In6WO12 (R-3), +2% uniaxial strain along [11-20], other dimensions held / HSE06@PBE / calculated band gap 3.39 eV
orthorhombic InAlAsSb (Ima2, no. 46), Ima2 ordering / PBE+D3(BJ) / calculated band gap 0.00 eV
monoclinic La3LuO6 (Cm, no. 8) / r2SCAN / formation energy -3.74 eV/atom
vacancy-ordered double perovskite cesium hexachlorotellurate, uniaxial strain ε = -1% along [110] / PBEsol / static dielectric constant 7.5
Pb2SSe, freestanding sheet, in-plane εxx = εyy = -1.5% / WC (remark: doubtful) / ionization potential 4.21 eV
tetragonal ZrWMnOs (I-4m2, no. 119) / PBE / density 13.76 g/cm³ / mean distance to the nearest neighbour 2.732 Å / lattice constant a 4.468 Å / lattice constant c 6.289 Å / mean distance from the W site to its 8 nearest neighbours 2.732 Å
tetragonal HfZrSe4 (I-4m2, no. 119), +2.25% biaxial strain parallel to (001), zero out-of-plane strain / PBEsol / energy relative to the unstrained cell 15.87 meV/atom / mean in-plane stress, positive in tension 4.242 GPa
SnNb2S6, freestanding sheet / PBEsol / formation energy -0.80 eV/atom
rock-salt lead(II) telluride (Fm-3m, no. 225), uniaxial strain ε = +1% along [001] / PET-OMAD-S (machine-learned potential) / volume 33.7 Å³/atom [expt.: unstrained PbTe (Fm-3m): volume 33.36 Å³/atom (120 K, diffraction)]
monoclinic hafnium titanate (P2/c, no. 13), uniaxial strain ε = -0.5% along [001] / MACE-MPA-0 (machine-learned potential) / energy relative to the unstrained cell 0.205 meV/atom / uniaxial stress, positive in tension -1.173 GPa
Si5GeN8 (Cc), +1% biaxial strain in the (001) plane / r2SCAN / longest distance from N to its first shell of neighbours 1.851 Å / strain normal to the (001) plane -0.535 %
hexagonal MgNb2 (P6_3/mmc, no. 194) / MACE-MPA-0 (machine-learned potential) / elastic constant C11 125.3 GPa / elastic constant C12 147.1 GPa / elastic constant C13 66.65 GPa / elastic constant C33 279.2 GPa / elastic constant C44 26.61 GPa
orthorhombic CoPdB (Ima2, no. 46) / PBE / calculated band gap 0.00 eV
MgZnO2 (P3m1), +0.5% biaxial strain in the (0001) plane / PBEsol / energy relative to the unstrained cell 0.313 meV/atom / mean in-plane stress, positive in tension 0.856 GPa
Sc2AlN3 (Immm), +6.75% shear strain between [001] and [100] / GW (G₀W₀@PBE) / calculated smallest direct gap 2.724 eV
orthorhombic Sr2Hf2SiCl5 (Immm, no. 71) / PBEsol / formation energy -1.60 eV/atom
HfVNb2N4 (P2/m), +1.6% biaxial strain in the (100) plane / WC / density of states within about 0.2 eV of the Fermi level 0.551 states/eV per atom
rhombohedral CdZnSe2 (R3m, no. 160), +1% isotropic strain within the (0001) plane / PBE+D3(BJ) / energy relative to the unstrained cell 1.370 meV/atom / mean in-plane stress, positive in tension 0.931 GPa
orthorhombic Fe2Mo2O7 (Fdd2, no. 43) / PBE+U / magnetic moment 0.00 μB/atom
monoclinic ZrSi5N8 (Pm, no. 6), -2.4% isotropic strain within the (100) plane / GFN1-xTB (tight binding) / energy relative to the unstrained cell 10.59 meV/atom / mean in-plane stress, positive in tension -5.997 GPa
rhombohedral Sn3PO4F3 (R3, no. 146), -0.5% isotropic strain within the (0001) plane / PBE / electron effective mass 0.88 m_e
InGaSe2, freestanding sheet, in the InGaS2 lattice / PBE / mean distance to the nearest neighbour 2.548 Å / height between the outermost atoms 5.291 Å / mean distance from the Se site to its 3 nearest neighbours 2.548 Å
CoBrCl, freestanding sheet, in-plane εxx = εyy = +1.5% / r2SCAN / largest spin moment on one atom 2.609 μB / energy relative to the unstrained cell 3.013 meV/atom / mean in-plane stress, positive in tension 0.820 N/m
trigonal SnReS2Se2 (P3m1, no. 156), uniaxial strain ε = -3% along [11-20] / PBE+D3(BJ) / mean transverse strain 1.212 %
trigonal Hf3Ta3Al2C4 (P3m1, no. 156) / MACE-MPA-0 (machine-learned potential) / volume 14.2 Å³/atom
tetragonal TaVSe5 (I4mm, no. 107), pressurized to 8 GPa / revTPSS / calculated band gap 0.00 eV
IrPdGe (P4/nmm) / PBE (remark: without LO-TO splitting) / highest zone-center phonon 271 cm-1
trigonal mercuric telluride (P3_221, no. 154), +1.5% isotropic strain within the (0001) plane / PET-MAD-S 1.6 (machine-learned potential) / volume 33.9 Å³/atom [expt.: unstrained HgTe (F-43m): volume 33.50 Å³/atom (diffraction)]
hcp Ta (P63/mmc) / r2SCAN / volume 18.5 Å³/atom [expt.: Ta (P-421m): volume 18.44 Å³/atom (295 K, diffraction)]
trigonal SnSi11 (P3m1, no. 156), -1.5% isotropic strain within the (0001) plane / r2SCAN / strain normal to the (0001) plane 0.499 %
monoclinic BiSbSeTe2 (Cm, no. 8) / PBE+D3(BJ) / lattice constant a 19.92 Å / lattice constant b 4.249 Å / lattice constant c 7.345 Å / density 7.172 g/cm³ / mean distance to the nearest neighbour 2.937 Å / β of the conventional cell 97.84 °
wurtzite zinc sulphide / GW (G₀W₀@PBE) / calculated smallest direct gap 3.439 eV [expt.: band gap 3.91 eV (2H, 2 K, gap at Gamma)]